* silver indium telluride (AgInTe<sub>2</sub>) (#26): r2SCAN+rVV10 formation energy -0.32 eV/atom; vs expt.: AgInTe2 (I-42d): formation enthalpy -115.1 kJ/mol (powder, 298 K, solid-state EMF at 420-489 K)
* Ba<sub>2</sub>Ag<sub>2</sub>C<sub>3</sub>S<sub>3</sub> (#166): r2SCAN+rVV10 formation energy -0.97 eV/atom
* CoFeSiO<sub>4</sub> (#9): r2SCAN+U formation energy -2.12 eV/atom
* Gd<sub>3</sub>MnI<sub>3</sub> (#11): PBE formation energy -0.86 eV/atom
* Y<sub>2</sub>CBr (#194): r²SCAN formation energy -1.16 eV/atom
* RuTcCl<sub>6</sub> (#162): r2SCAN+rVV10 formation energy -0.93 eV/atom
* Be<sub>2</sub>BPS<sub>6</sub> (#5): HSEsol formation energy -0.61 eV/atom
* monoclinic Cu2TaPN4 (#7): r2SCAN+rVV10 formation energy -0.51 eV/atom